Simulation summary

According to r2SCAN+U, triclinic FeMnAc2O6 (P-1) has a mean atomic volume of 12.5 Å^3/atom. At the DFT-r2SCAN level, Mg3N2 (P63/mmc) shows a mean atomic volume of 12.5 Å^3/atom. According to DFT-r2SCAN, orthorhombic Au3PdCr (Cmcm) has a mean atomic volume of 16.4 Å^3/atom. According to DFT-r2SCAN, tetragonal CdIr4Na2Ge3 (P4mm) has a mean atomic volume of 18.3 Å^3/atom. According to DFT-r2SCAN, CaWMoO7 (P1) has a mean atomic volume of 13.2 Å^3/atom. At the DFT-r2SCAN level, hexagonal PdThAs (P6_3/mmc) shows a mean atomic volume of 21.6 Å^3/atom. At the DFT-PBE level, monoclinic Cd2PCl2 (P2_1/c) shows a mean atomic volume of 25.2 Å^3/atom. When Cd2PCl2 (P21/c) is measured, the volume is 23.90 Å³/atom (diffraction). At the DFT-r2SCAN level, rhombohedral Zn8Ni9La2 (R-3m) shows a mean atomic volume of 14.1 Å^3/atom.